Simulation summary

1. TiSe2 in C2/m: GFN1-xTB (tight binding) cell volume per atom 24.3 Å^3/atom [lab value: TiSe2 (P-3m1): volume 21.60 Å³/atom (diffraction)]
2. RhTlSe2 in R-3m: PET-OMat-S (machine-learned potential) cell volume per atom 23.4 Å^3/atom
3. Hg3Mg3Se5Te in P3m1: GGA-PBEsol cell volume per atom 28.6 Å^3/atom
4. VZr3N in C2/m: r²SCAN cell volume per atom 17.8 Å^3/atom
5. Pb3Mg3S2Se4 in Cm: SevenNet-l3i5 (machine-learned potential) cell volume per atom 31.4 Å^3/atom
6. PdMo in Pmma: GGA-PBEsol cell volume per atom 14.7 Å^3/atom
7. RuMn5 in Amm2: SevenNet-0 (machine-learned potential) cell volume per atom 11.3 Å^3/atom
8. ordered PbCdS1.5Te0.5 in Amm2: AM05 cell volume per atom 30.2 Å^3/atom
9. Ni3V in P63/mmc: GGA-PBEsol cell volume per atom 10.8 Å^3/atom [lab value: Ni3V (I4/mmm): volume 11.31 Å³/atom (diffraction)]
10. GaInS3 in Cmc21: HSE06+D3 cell volume per atom 22.6 Å^3/atom
11. Ni2CuIn2 in P-3m1, -3% biaxial strain in the (0001) plane: r²SCAN cell volume per atom 15.3 Å^3/atom
12. ScF3 in P63/mmc: PET-MAD-S 1.6 (machine-learned potential) cell volume per atom 9.9 Å^3/atom [lab value: ScF3 (Pm-3m): volume 16.15 Å³/atom (300 K, diffraction)]
13. Pd2Ge3 in P63/mmc: HSE cell volume per atom 17.5 Å^3/atom
14. Y4GeBiSe2 in Cmmm: r²SCAN cell volume per atom 26.3 Å^3/atom
15. NiPtCuAl3 in Pmm2, at 7.5 GPa: PET-OMat-S (machine-learned potential) cell volume per atom 15.4 Å^3/atom
16. rock-salt InP in Fm-3m: HSE cell volume per atom 20.5 Å^3/atom [lab value: InP (F-43m): volume 25.27 Å³/atom (diffraction)]
17. Pb4H6Cl10Si4 in P-1: rVV10 cell volume per atom 25.2 Å^3/atom
18. RuMo3CN in Imm2, uniaxially strained by +1% along [100]: GGA-PBEsol cell volume per atom 11.8 Å^3/atom
19. LuTlRb2Cl6 in P4/mmm: PET-OMat-S (machine-learned potential) cell volume per atom 36.7 Å^3/atom
20. Sc2Pt2Al in Immm: GGA-PBEsol cell volume per atom 17.9 Å^3/atom
21. CdAg2GeSe3Te in Cm, uniaxially strained by +1% along [100]: r²SCAN cell volume per atom 27.8 Å^3/atom
22. CdSiCl6 in R-3: HSE cell volume per atom 22.7 Å^3/atom
23. Pb4GeS4Se in R3m: GGA-PBEsol cell volume per atom 24.8 Å^3/atom
24. ScLiRb2H6 in Fm-3m: HSE cell volume per atom 15.3 Å^3/atom
25. A15 IrTi3, uniaxially strained by -1% along [001]: HSEsol cell volume per atom 15.1 Å^3/atom [lab value: unstrained IrTi3 (Pm-3n): volume 15.64 Å³/atom (diffraction)]
26. BiAlO3 in C2/m, +1% (001) biaxial strain: r²SCAN cell volume per atom 12.3 Å^3/atom
27. Cu7Rh in Fm-3m, +2% (001) biaxial strain: GGA-PBEsol cell volume per atom 11.8 Å^3/atom
28. Zr2C3 in Cmcm: GGA-PBEsol cell volume per atom 11.3 Å^3/atom
29. Pb3ZnTaNbO9 in P3m1: HSE cell volume per atom 13.5 Å^3/atom
30. SnGa3Y4 in Pmm2: GGA-PBEsol cell volume per atom 24.0 Å^3/atom
31. SiCoGe in Pnma, -1% uniaxial strain along [010]: r²SCAN cell volume per atom 14.0 Å^3/atom
32. Li5NBr2 in Immm, +3% (001) biaxial strain: r²SCAN cell volume per atom 17.9 Å^3/atom